Computed values

Calculations on Cu₂CdSnO₄ [P3̄m1, #164] (at 16 GPa) with DFT (PBEsol) yield a unit cell dimension a of 3.188 Å, a unit-cell parameter c of 11.57 Å, a ρ of 6.884 g/cc, a mean NN distance of 1.856 Å, a minimum distance from O to its nearest neighbors of 1.724 Å and a maximum distance from O to its first-shell neighbors of 1.823 Å.
With DFT (PBEsol), we obtain for LiMn₂O₃ [C2/c, #15] ((100)-plane biaxial strain: +3%) (remark: not the ground state) a unit cell dimension a of 5.220 Å, a b-axis length of 8.782 Å, a unit-cell parameter c of 10.08 Å, a ρ of 4.770 g/cc, a mean NN distance of 2.023 Å and a minimum distance from Li to its nearest neighbors of 2.131 Å.
With DFT (PBE), we obtain for TaNb3Bi4 [Pmm2] (-1% uniaxial strain along [001]) a unit cell dimension a of 3.853 Å, a b-axis length of 3.867 Å, a unit-cell parameter c of 12.45 Å, a ρ of 11.60 g/cc, a mean NN distance of 2.885 Å and a minimum distance from Bi to its nearest neighbors of 2.881 Å.
Calculations on Sc4InB2N7 [Cm] (+1% biaxial strain in the (001) plane) with DFT (PBE) yield a unit cell dimension a of 13.59 Å, a b-axis length of 3.047 Å, a unit-cell parameter c of 8.344 Å, a ρ of 4.106 g/cc, a mean NN distance of 1.872 Å and a minimum distance from B to its nearest neighbors of 1.379 Å.
Calculations on V₂NPO [P2/m, #10] with DFT (PBEsol) yield a unit cell dimension a of 5.198 Å, a b-axis length of 2.546 Å, a unit-cell parameter c of 6.000 Å, a ρ of 3.737 g/cc, a mean NN distance of 2.024 Å and a conventional unit-cell parameter β of 114.3 degrees.
Calculations on Nd₂Cr₄Si₅ [Ibam, #72] with DFT (PBE) yield a unit cell dimension a of 7.924 Å, a b-axis length of 16.93 Å and a unit-cell parameter c of 5.130 Å.
Calculations on InGaNSb [P3m1, #156] with DFT (PBEsol) yield a unit cell dimension a of 3.871 Å, a unit-cell parameter c of 6.604 Å, a ρ of 6.208 g/cc, a mean NN distance of 2.183 Å, a minimum distance from N to its nearest neighbors of 1.932 Å and a maximum distance from N to its first-shell neighbors of 1.932 Å.
Calculations on cubic calcium difluoride with DFT (PBEsol) yield a unit cell dimension a of 5.427 Å, a ρ of 3.245 g/cc, a mean NN distance of 2.350 Å, a minimum distance from F to its nearest neighbors of 2.350 Å and a maximum distance from F to its first-shell neighbors of 2.350 Å. When it is measured, a = 5.46 Å (fluorite, 298 K) and the density is 3.2 g/cm³ (fluorite, specific gravity).
Calculations on SrZrSi₂ [Amm2, #38] ((001)-plane biaxial strain: -0.5%) with DFT (PBEsol) yield a unit cell dimension a of 3.752 Å, a b-axis length of 4.025 Å, a unit-cell parameter c of 11.57 Å, a ρ of 4.468 g/cc, a mean NN distance of 2.660 Å and a minimum distance from Zr to its nearest neighbors of 2.781 Å.
With PBE+U, we obtain for Li₂Co₂O₃ [P4₃2₁2, #96] a unit cell dimension a of 5.921 Å and a unit-cell parameter c of 8.432 Å.
Calculations on HfTi₃C₃N [R3m, #160] ((0001)-plane biaxial strain: -1%) with DFT (PBEsol) yield a unit cell dimension a of 3.059 Å, a unit-cell parameter c of 30.18 Å, a ρ of 7.579 g/cc, a mean NN distance of 2.150 Å, a minimum distance from Hf to its nearest neighbors of 2.199 Å and a maximum distance from Hf to its first-shell neighbors of 2.228 Å.
With DFT (PBEsol), we obtain for TaSbO₅ [I4mm, #107] a unit cell dimension a of 5.298 Å, a unit-cell parameter c of 9.260 Å, a ρ of 4.890 g/cc, a mean NN distance of 1.902 Å, a minimum distance from Ta to its nearest neighbors of 1.856 Å and a maximum distance from Ta to its first-shell neighbors of 1.921 Å.
Calculations on SnPtSe₄ [P3̄m1, #164] with PBE+D3(BJ) yield a unit cell dimension a of 3.812 Å, a unit-cell parameter c of 10.74 Å, a ρ of 7.733 g/cc and a mean NN distance of 2.631 Å.
Calculations on Dy₆Co₂In [Immm, #71] with DFT (PBE) yield a unit cell dimension a of 9.331 Å, a b-axis length of 9.670 Å and a unit-cell parameter c of 9.963 Å.
With PBE+D3(BJ), we obtain for platinum disulphide (PtS₂) [P3̄m1, #164] ((0001)-plane biaxial strain: +2%) a unit cell dimension a of 3.655 Å, a unit-cell parameter c of 4.518 Å, a ρ of 8.235 g/cc, a mean NN distance of 2.413 Å, a minimum distance from S to its nearest neighbors of 2.413 Å and a maximum distance from S to its first-shell neighbors of 2.413 Å. In experiments on unstrained PtS2 (CdI2 type, P-3m1), a = 3.537 Å. In experiments on unstrained PtS2 (hexagonal, P-3m1), the density is 7.66 g/cm³ (powder).
With PBE+D3(BJ), we obtain for Ag₇In₃ [P3m1, #156] ((0001)-plane biaxial strain: -1.5%) a unit cell dimension a of 2.946 Å, a unit-cell parameter c of 24.96 Å, a ρ of 9.733 g/cc, a mean NN distance of 2.906 Å, a minimum distance from In to its nearest neighbors of 2.946 Å and a maximum distance from In to its first-shell neighbors of 3.074 Å.
Calculations on metallic silver (Ag) with DFT (PBEsol) yield a unit cell dimension a of 4.051 Å, a ρ of 10.78 g/cc, a mean NN distance of 2.865 Å and a smallest separation between any silver atom and another atom of 2.865 Å. When Ag (Fm-3m) is measured, a = 4.09 Å (fcc, in calcined multiphase oxide composite powder, XRD Rietveld refinement) and the density is 10.5 g/cm³ (cubic close-packed).
With PBE+D3(BJ), we obtain for SnPtS₄ [C2/m, #12] ((100)-plane biaxial strain: +2%) a unit cell dimension a of 12.26 Å, a b-axis length of 3.687 Å, a unit-cell parameter c of 6.381 Å, a ρ of 5.928 g/cc, a mean NN distance of 2.438 Å and a minimum distance from S to its nearest neighbors of 2.398 Å.
With DFT (r2SCAN), we obtain for HgSTe₄ [Pmmn, #59] a unit cell dimension a of 6.104 Å, a b-axis length of 8.672 Å, a unit-cell parameter c of 7.498 Å, a ρ of 6.217 g/cc, a mean NN distance of 2.747 Å and a minimum distance from Hg to its nearest neighbors of 3.085 Å.
Calculations on Co₄Cu [Cm, #8] with DFT (PBEsol) yield a unit cell dimension a of 9.080 Å, a b-axis length of 2.470 Å, a unit-cell parameter c of 9.403 Å, a ρ of 9.435 g/cc, a mean NN distance of 2.431 Å and a conventional unit-cell parameter β of 92.83 degrees.
With DFT (PBEsol), we obtain for CoRhAs [P6̄2m, #189] (at 2 GPa) a unit cell dimension a of 6.271 Å, a unit-cell parameter c of 3.500 Å, a ρ of 9.896 g/cc, a mean NN distance of 2.385 Å, a minimum distance from As to its nearest neighbors of 2.331 Å and a maximum distance from As to its first-shell neighbors of 2.605 Å.
With DFT (PBE), we obtain for Ti3Co3GeSi2 [P-62m] (+2% uniaxial strain along [1-100]) a unit cell dimension a of 6.132 Å, a unit-cell parameter c of 3.742 Å, a ρ of 6.193 g/cc, a mean NN distance of 2.421 Å, a minimum distance from Ge to its nearest neighbors of 2.407 Å and a maximum distance from Ge to its first-shell neighbors of 2.683 Å.
Calculations on TiSiO4 [I41md] with DFT (PBE) yield a unit cell dimension a of 6.246 Å, a unit-cell parameter c of 5.752 Å, a ρ of 4.143 g/cc, a mean NN distance of 1.803 Å, a minimum distance from O to its nearest neighbors of 1.754 Å and a maximum distance from O to its first-shell neighbors of 1.981 Å.
With DFT (PBEsol), we obtain for Na₂Mn₂AsSb [P4mm, #99] (uniaxial [110] strain of -2.4%) a unit cell dimension a of 4.119 Å, a unit-cell parameter c of 7.304 Å, a ρ of 4.725 g/cc, a mean NN distance of 2.709 Å, a minimum distance from Na to its nearest neighbors of 3.042 Å and a maximum distance from Na to its first-shell neighbors of 3.637 Å.
With DFT-LDA, we obtain for wurtzite-derived magnesium germanium nitride ((100)-plane biaxial strain: +3%) a unit cell dimension a of 5.339 Å, a b-axis length of 6.759 Å, a unit-cell parameter c of 5.287 Å, a ρ of 4.350 g/cc, a mean NN distance of 1.918 Å and a minimum distance from N to its nearest neighbors of 1.863 Å. When MgGeN2 (wurtzite-derived orthorhombic, Pna21) is measured, a = 5.494, b = 6.611, c = 5.166 Å (powder, on the paper's own axes). When unstrained MgGeN2 (Pna21) is measured, the density is 4.41 g/cm³ (X-ray density, X-ray powder diffraction).
With DFT (PBEsol), we obtain for Mn2CoNiP2 [R3m] (at 6 GPa) a unit cell dimension a of 3.725 Å, a unit-cell parameter c of 18.34 Å, a ρ of 6.545 g/cc, a mean NN distance of 2.272 Å and a mean distance d_avg of the 4 nearest atoms from the P site of 2.285 Å.
Calculations on ZrTi₂N₃ [I4/mmm, #139] ((001)-plane biaxial strain: -1%) with DFT (PBEsol) yield a unit cell dimension a of 3.047 Å, a unit-cell parameter c of 13.06 Å, a ρ of 6.271 g/cc, a mean NN distance of 2.084 Å, a minimum distance from Zr to its nearest neighbors of 2.155 Å and a maximum distance from Zr to its first-shell neighbors of 2.220 Å.
Calculations on NbMnB₄ [Pmmm, #47] with DFT (PBEsol) yield a unit cell dimension a of 3.047 Å, a b-axis length of 3.165 Å, a unit-cell parameter c of 5.207 Å, a ρ of 6.319 g/cc and a mean NN distance of 1.922 Å.
Calculations on TaNb₂N₃ [C2/m, #12] (at 5 GPa) with DFT (PBE) yield a unit cell dimension a of 5.423 Å, a b-axis length of 9.264 Å, a unit-cell parameter c of 5.379 Å, a ρ of 10.62 g/cc, a mean NN distance of 2.173 Å and a minimum distance from N to its nearest neighbors of 2.152 Å.
With DFT (PBEsol), we obtain for beta-NaFeO2-type lithium selenoindate a unit cell dimension a of 7.223 Å, a b-axis length of 8.424 Å, a unit-cell parameter c of 6.817 Å, a ρ of 4.479 g/cc, a mean NN distance of 2.543 Å and a minimum distance from In to its nearest neighbors of 2.585 Å. Experiment gives LiInSe2 (Pna21) a = 7.204, b = 8.428, c = 6.805 Å (powder XRD, on the paper's own axes) and a density of 4.47 g/cm³ (orthorhombic).
With DFT (r2SCAN), we obtain for MgCdZn₂Te₄ [Cm, #8] ((001)-plane biaxial strain: -0.75%) a unit cell dimension a of 14.66 Å, a b-axis length of 4.410 Å, a unit-cell parameter c of 7.817 Å, a ρ of 5.181 g/cc, a mean NN distance of 2.685 Å and a minimum distance from Zn to its nearest neighbors of 2.641 Å.
With DFT (PBE), we obtain for SnSiO₄ [P6₃, #173] ((0001)-plane biaxial strain: -3%) a unit cell dimension a of 5.223 Å, a unit-cell parameter c of 9.569 Å, a ρ of 3.096 g/cc, a mean NN distance of 1.687 Å, a minimum distance from O to its nearest neighbors of 1.626 Å and a maximum distance from O to its first-shell neighbors of 1.648 Å.